formula & space group & system & theory & remark & result & measured \\
\hline
SrVSb2 & R-3m & on the lattice of SrZrSb2 & revTPSS & - & magnetization M 0.41 μB/atom & - \\
zirconium nitride (Zr4N5) & I4/m & - & PET-OMAD-S (machine-learned potential) & without LO-TO splitting & highest Γ-point phonon frequency 592 cm-1 & - \\
ScAl4B3N8 & P3m1 & - & r2SCAN+D3(BJ) & - & calculated bandgap energy 0.00 eV & - \\
SiCoGe & Pnma & +2% [010] uniaxial strain, lateral dimensions fixed & r²SCAN & - & near-Fermi-level density of states (DOS, window half-width ≈ 0.4 eV) 0.588 states/eV per atom; strain energy 4.018 meV atom⁻¹; stress along the uniaxial loading direction (positive for tension) 4.479 GPa & - \\
potassium scandium lead oxide (KScPb2O6) & P4/mmm & under 6 GPa & MACE-MPA-0 (machine-learned potential) & - & volume 14.1 Å³ per atom & - \\
In3GaP2Bi2 & Amm2 & - & PBEsol & - & volume 29.7 Å³ per atom & - \\
hafnium molybdenum nitride (Hf2Mo3N4) & P-3m1 & - & rVV10 & - & near-Fermi-level density of states (DOS, window half-width ≈ 0.2 eV) 0.446 states/eV per atom & - \\
Cr2HfTaC2N2 & C2/m & - & PBEsol & - & magnetization M 0.49 μB/atom & - \\
La-Zr-Ir-Rh compound La3ZrIr2Rh2 & P4mm & - & vdW-DF-C09 & - & near-Fermi-level density of states (DOS, window half-width ≈ 0.2 eV) 0.611 states/eV per atom & - \\
ordered Si0.5Ge0.4Sn0.1 & Imm2 & - & PET-OMat-S (machine-learned potential) & - & formation energy from the elements 0.06 eV atom⁻¹ & - \\
rubidium lithium platinum fluoride (RbLiPtF6) & P312 & - & PBEsol & - & calculated density 4.473 g cm⁻³; average nearest-neighbor distance 2.051 Å; length of lattice vector a 5.297 Å; c 6.136 Å; average distance from the Pt site to its 6 nearest neighbors 1.946 Å & - \\
sodium mercury tin chloride (Na2HgSnCl6) & R3 & - & r²SCAN & - & bulk modulus B 29 GPa & - \\
B6P3AsSb2 & P3m1 & - & PBEsol & - & volume 14.0 Å³ per atom & - \\
Ta7Fe6 & R-3m & - & MACE-MPA-0 (machine-learned potential) & - & volume 14.7 Å³ per atom & - \\
Sc2Cu2Al2InSn & Cmmm & (100) plane strained biaxially by +2.25% & r2SCAN+SOC & - & near-Fermi-level density of states (DOS, window half-width ≈ 0.2 eV) 0.416 states/eV per atom & - \\
bismuth telluride (Bi2Te3) & P-3m1 & (0001) plane strained biaxially by -1% & HSE06+D3 & - & volume 35.1 Å³ per atom & unstrained Bi2Te3 (R-3m): volume = 33.87 Å³/atom (diffraction) \\